## LaCuO3 (No. 57), (100)-oriented surface, 8.0 Å thick film
SevenNet-l3i5 (machine-learned potential) results
specific surface energy: 0.7 J m⁻²

## Pd3Te, (110) thin film, approximately 14 Å thick
PBEsol results
electron work function: 4.6 eV

## Sr2RhZn (No. 160), (11-20)-oriented surface, 8.6 Å thick film
r2SCAN+D3(BJ) results
specific surface energy: 0.8 J m⁻²

## Sr2CN2F2 (P-3m1), (11-20) surface, 10.0 Å film
HSE06 results
calculated bandgap energy: 3.7 eV

## YHfB4 (No. 164), Ti at the Hf position, 1 in every 9 substituted
r2SCAN results
lattice parameter a: 3.193 Å
c-axis lattice parameter: 7.369 Å
⟨dNN⟩ (dopant site, 12-fold coordination): 2.484 Å
change in cell volume per atom: -0.680 %

## LaAg8Te6 (R-3), (10-11) surface, 12.6 Å film
HISS results
remark: doubtful: it includes the strain energy of another functional's geometry
specific surface energy: 0.3 J m⁻²

## Al2SnSe (No. 122)
HSE06 results
Voigt–Reuss–Hill shear modulus: 27.94 GPa
isotropic Young's modulus in the Voigt–Reuss–Hill (VRH) scheme: 71.10 GPa
C11: 75.80 GPa
C12: 42.73 GPa
C13: 37.96 GPa
C33: 79.63 GPa

## Ga4TeSeS2, sheet
LDA results
remark: doubtful
ionization energy: 5.5 eV

## CsYIn2Cl6 (No. 146), Hg at the In position (site 2 of 2), 1 in every 6 substituted
r2SCAN results
remark: doubtful: it includes the strain energy of another functional's geometry
energy of substitution: 1.5 eV

## As (No. 164), two-dimensional structure, thickness 1 layer
r2SCAN+D3(BJ) results
electron affinity: 3.7 eV

## Zr4RuAlC2 (P-6m2)
LDA results
N(E) within ~0.2 eV of EF: 0.627 states/eV per atom

## β-GaSe (No. 194), Fe at the Se position, 1 in every 16 substituted
HSE06+D3(BJ) results
remark: doubtful: the moment doesn't fit the electron count, so bands are partly filled on this k-mesh
calculated largest gap near EF: 0.554 eV
calculated energy of the lowest unoccupied state relative to the highest occupied state: 0.000 eV
cell spin magnetic moment: 3.5 μB
highest spin moment of any atom: 3.215 μB
experimental value: undoped GaSe (P63/mmc): band gap = 2.0 eV

## Ni3Si (No. 139), (100)-oriented surface, 7.0 Å thick film
LDA results
N(E) within ~0.2 eV of EF: 1.030 states/eV per atom

## LaNiGeN (No. 129), (100)-oriented surface, 5.7 Å thick film
optB88-vdW results
N(E) within ~0.2 eV of EF: 0.482 states/eV per atom

## SrCa2Ga (No. 123), (110)-oriented surface, 7.9 Å thick film
OFR2 results
electron work function: 2.8 eV

## Ti3Pt3GeSi2 (No. 44), neutral vacancy on the Ti sublattice (site 1 of 2), 36-atom host supercell, chemical potentials taken from the elemental phases
r2SCAN+rVV10 results
E_form: 4.8 eV

## Zr2Pt3Si4 (No. 14), neutral Si on the Pt site (7-fold site), supercell size: 36 atoms
r2SCAN+SOC results
N(E) within ~0.4 eV of EF: 0.322 states/eV per atom

## InAl2P2As (No. 186), (10-10)-oriented surface, 10.4 Å thick film
r2SCAN results
electron affinity: 3.8 eV

## La6GaSn2 (No. 189), (10-10)-oriented surface, 7.1 Å thick film
r2SCAN results
specific surface energy: 0.9 J m⁻²

## Mn2Co4PdPtNi8 (No. 121)
PBEsol results
net magnetic moment μ: 1.1 μB/atom

## Ge5Si (No. 11), (010)-oriented surface, H-terminated 8.0 Å slab
r2SCAN results
electron affinity: 3.1 eV

## PdN2O6 (No. 14), two-dimensional structure, thickness 1 layer
HISS results
ionization energy: 9.2 eV

## Sb4SeS2Te3 (Cm)
rev-vdW-DF2 results
hole effective mass mh* harmonically averaged over directions: 0.399 m₀
alloy formation enthalpy from the R3m parent compounds Sb4Se3Te3 and Sb4S3Te3: -2.142 meV per atom

## Zr2TaNbSe4Te4 (No. 12)
r2SCAN+D3(BJ) results
theoretical density: 6.798 g/cm^3
mean nearest-neighbor separation: 2.739 Å
lattice parameter a: 26.74 Å
lattice constant b: 3.734 Å
c-axis lattice parameter: 6.467 Å
interaxial angle β in the conventional cell: 104.0 °

## Cu3NiO4 (No. 69)
r2SCAN-L results
remark: doubtful: it includes the strain energy of another functional's geometry
formation energy per atom: -0.8 eV per atom

## CuGaGe (No. 216), (110)-oriented surface, 4.1 Å thick film
PBEsol results
electron work function: 4.5 eV

## Pd3Sb2 (No. 72), (010)-oriented surface, 16.3 Å thick film
LDA results
electron work function: 4.7 eV

## VNbO4 (No. 13), (001)-oriented surface, 10.0 Å thick film
LDA results
N(E) within ~0.2 eV of EF: 0.579 states/eV per atom
spin polarization ratio near the Fermi energy: 99.95 %
highest spin moment of any atom: 1.688 μB

## LaCuNiGe2 (No. 119), (100)-oriented surface, 8.3 Å thick film
SG4 results
electron work function: 3.7 eV

## Na4Li4HfSnO8 (P-1)
AM05 results
remark: doubtful: it includes the strain energy of another functional's geometry
formation energy per atom: -2.0 eV per atom

## Y3Rh9Sn3Si2 (P-62m), neutral Sn-on-Si antisite, 34-atom cell
r2SCAN results
average outward relaxation of the first-neighbor shell around the defect: 0.189 Å
largest host-atom relaxation distance: 0.198 Å

## Rb2Mo3As3 (No. 187), neutral Mo on the As site (site 1 of 2), 32-atom host supercell, chemical potentials taken from the elemental phases
MACE-MPA-0 (machine-learned potential) results
E_form: 4.0 eV